Calculated properties

At the r2SCAN level, orthorhombic CH2O2 (Pna2_1) shows a ΔE_f of -0.91 eV per atom.
At the optB86b-vdW level, 3R-silver indium oxide shows a ΔE_f of -1.15 eV per atom.
At the r²SCAN+rVV10 level, the (0001) surface of InTcO4(TeO3) (P-3) shows an IE (semilocal DFT) of 5.75 eV and an EA (semi-local DFT) of 3.25 eV.
At the r2SCAN level, Li2BaO2 (I4/mcm) shows a magnetic moment of 0.00 μ_B/atom.
As measured, TlCdCl3 (phase not stated) has a density of 5.31 g/cm³. According to r²SCAN+rVV10, orthorhombic TlCdCl3 (thallium cadmium trichloride) (Pnma) has a volumetric mass density of 5.46 g/cm³, an energy relative to competing phases of -30 meV atom⁻¹ and an E_coh per atom of 2.90 eV per atom.
According to PBEsol, Si: silicon with 2 C added and 4 Si removed, in charge state −2, structure 4e43ba has an energy relative to the starting structure of -0.44 eV.
At the PBE level, tetragonal LaRuGe (P4/nmm) shows a cell volume per atom of 22.4 A^3/atom.
At the r²SCAN+rVV10 level, tetragonal TlAl2AsS2 (P-4m2) shows a volumetric mass density of 4.79 g/cm³, an energy relative to competing phases of 75 meV atom⁻¹ and an E_coh per atom of 4.00 eV per atom.
According to a calculation of Eu²⁺'s light (r²SCAN+U ΔSCF and a learned potential's force constants), cubic perovskite barium lithium hydride has a FWHM of the Eu²⁺ emission band at 300 K of 341 meV.
In the lab, SrTiO3 (Pm-3m) shows a volume of 11.91 Å³/atom (diffraction). At the r2SCAN level, cubic perovskite strontium titanium trioxide shows a cell volume per atom of 11.9 A^3/atom.
At the HSE06 level, GaN (gallium mononitride) shows a magnetic moment of 0.00 μ_B/atom.
According to HSE06+D3, monoclinic Zn2ZrTiN4 (Pc) has a magnetic moment of 0.00 μ_B/atom.
According to r2SCAN, monoclinic MgCdF4 (P2/c) has an E_ST (hole) of 1.17 eV and a position of the hole polaron level relative to the valence band edge of 3.25 eV.
According to r2SCAN, interstitial O in NaLi3SiO4 (P1) has a binding energy of a single interstitial O atom of -0.13 eV, a change in cell volume induced by one extra oxygen atom of 10.5 Å³ and a ΔM_tot of the cell on adding one O atom of 0.00 Bohr magnetons.
At the r²SCAN+rVV10 level, the (2-1-12) surface plane of trigonal Mg2BeCl6 (P-31m) shows a surface energy σ of 0.16 J m-2.
At the PBEsol level, ZrO2: monoclinic ZrO2 with 2 C and 1 Y added, and 1 Zr removed, in charge state −1, structure 0c5823 shows an energy relative to the starting structure of -3.68 eV.
According to r²SCAN+rVV10, orthorhombic CeZr2O6 (Pmmn) has a magnetic moment of 0.00 μ_B/atom.
At the r²SCAN+rVV10 level, trigonal W2SeS3 (P-3m1) shows a cell volume per atom of 18.7 A^3/atom.
According to r²SCAN+U, trigonal CsCo3O6 (P-31m) has a cell volume per atom of 14.5 A^3/atom.
At the r²SCAN+rVV10 level, tetragonal CsYbP (P4/nmm) shows a cell volume per atom of 33.2 A^3/atom.
According to r2SCAN, tetragonal RbGaO (I-4m2) has a cell volume per atom of 24.6 A^3/atom.
According to HSE06, tetragonal BaBe2N2 (I4/mcm) has a theoretical electronic band gap of 2.32 eV.
Experimentally, ThS (Fm-3m) has a work function of 3.4 eV (Richardson value, A = 100 A/cm2K2, thermionic emission). At the r²SCAN+rVV10 level, the (100) surface plane of rock-salt thorium monosulphide shows a work function φ of 2.18 eV.
Experiment gives Ni2Si (Pnma) a volume of 10.87 Å³/atom (diffraction). According to r2SCAN, orthorhombic Ni2Si (dinickel silicide) (Pnma) has a cell volume per atom of 10.7 A^3/atom.